Simulation summary

1. tetragonal CsMnO₄Rb₂ [I4̄, no. 82]: HSE density ρ 3.736 g/cm3, mean distance to the closest neighbouring atom 2.124 Å, lattice parameter a 5.852 Å, lattice parameter c 10.97 Å, average of the 4 shortest interatomic distances from the Mn site 1.687 Å
2. tetragonal Ag₃LiRu₂Sc₆ [I4mm, no. 107]: r²SCAN density ρ 5.935 g/cm3, mean distance to the closest neighbouring atom 2.848 Å, lattice parameter a 4.637 Å, lattice parameter c 20.88 Å, mean nearest-neighbour (NN) distance of silver for a coordination number of 14 3.137 Å, mean nearest-neighbour (NN) distance of lithium for a coordination number of 14 3.136 Å
3. monoclinic Ba₂GeSe₆Si [C2, no. 5]: HSE density ρ 4.698 g/cm3, mean distance to the closest neighbouring atom 2.492 Å, lattice parameter a 11.75 Å, b-axis lattice constant 9.529 Å, lattice parameter c 5.374 Å, angle β between the conventional lattice vectors a and c 94.08 degrees
4. tetragonal AlMo₂Ru₃ [P4/mmm, no. 123]: r²SCAN density ρ 10.20 g/cm3, mean distance to the closest neighbouring atom 2.630 Å, lattice parameter a 2.895 Å, lattice parameter c 10.14 Å, average of the 14 shortest interatomic distances from the Mo site 2.858 Å
5. cubic CaCuLaPd [F4̄3m, no. 216]: r²SCAN density ρ 6.257 g/cm3, mean distance to the closest neighbouring atom 3.110 Å, lattice parameter a 7.182 Å, average of the 8 shortest interatomic distances from the Cu site 3.110 Å
6. tetragonal Ni₂PdTl [P4/mmm, no. 123]: r²SCAN density ρ 12.35 g/cm3, mean distance to the closest neighbouring atom 2.710 Å, lattice parameter a 3.922 Å, lattice parameter c 3.742 Å, average of the 12 shortest interatomic distances from the Tl site 2.731 Å
7. Ti4CoNi7 [P2/m]: r²SCAN density ρ 7.514 g/cm3, mean distance to the closest neighbouring atom 2.471 Å, lattice parameter a 4.703 Å, b-axis lattice constant 4.682 Å, lattice parameter c 6.637 Å, angle β between the conventional lattice vectors a and c 90.41 degrees
8. tetragonal Ca₂CuNRh [P4/mmm, no. 123]: r²SCAN density ρ 4.674 g/cm3, mean distance to the closest neighbouring atom 2.368 Å, lattice parameter a 4.957 Å, lattice parameter c 3.768 Å, average of the 22 shortest interatomic distances from the Cu site 3.559 Å
9. tetragonal Mg₄P₃Rb [P4/mmm, no. 123]: r²SCAN density ρ 2.354 g/cm3, mean distance to the closest neighbouring atom 2.699 Å, lattice parameter a 4.346 Å, lattice parameter c 10.29 Å, average first-shell bond length around the P site 2.612 Å
10. rhombohedral Ba₂InMg₃ [R3̄m, no. 166]: r²SCAN density ρ 3.912 g/cm3, mean distance to the closest neighbouring atom 3.434 Å, lattice parameter a 6.486 Å, lattice parameter c 16.16 Å, average of the 6 shortest interatomic distances from the In site 3.281 Å
11. Sr3GeN3 [R-3]: r²SCAN density ρ 4.732 g/cm3, mean distance to the closest neighbouring atom 2.200 Å, lattice parameter a 9.676 Å, lattice parameter c 9.802 Å, average of the 4 shortest interatomic distances from the Sr site 2.613 Å; vs measured: a = 9.665 Å (single crystal, single-crystal X-ray diffraction)
12. V6CO2 [P-31m]: r²SCAN density ρ 6.083 g/cm3, mean distance to the closest neighbouring atom 1.977 Å, lattice parameter a 4.888 Å, lattice parameter c 4.613 Å, average of the 3 shortest interatomic distances from the V site 2.000 Å
13. hexagonal C₂NbTi [P6̄m2, no. 187]: r²SCAN density ρ 5.417 g/cm3, mean distance to the closest neighbouring atom 2.111 Å, lattice parameter a 3.657 Å, lattice parameter c 4.363 Å, average of the 5 shortest interatomic distances from the Ti site 2.139 Å
14. Zr2Mo [P-3m1]: GGA-PBEsol density ρ 8.013 g/cm3, mean distance to the closest neighbouring atom 2.856 Å, lattice parameter a 4.695 Å, lattice parameter c 6.046 Å, average of the 8 shortest interatomic distances from the Zr site 2.939 Å
15. tetragonal AsGa₂InP₂ [I4̄m2, no. 119]: r²SCAN density ρ 4.742 g/cm3, mean distance to the closest neighbouring atom 2.424 Å, lattice parameter a 4.002 Å, lattice parameter c 17.10 Å, average of the 4 shortest interatomic distances from the P site 2.461 Å
16. tetragonal GeTe₃ [P4/mmm, no. 123]: r²SCAN density ρ 6.313 g/cm3, mean distance to the closest neighbouring atom 3.084 Å, lattice parameter a 4.362 Å, lattice parameter c 6.297 Å, average of the 6 shortest interatomic distances from the Ge site 3.106 Å
17. orthorhombic O₄SnTi [Cmmm, no. 65]: r²SCAN density ρ 5.643 g/cm3, mean distance to the closest neighbouring atom 1.984 Å, lattice parameter a 6.627 Å, b-axis lattice constant 6.651 Å, lattice parameter c 3.079 Å, average of the 6 shortest interatomic distances from the Ti site 1.975 Å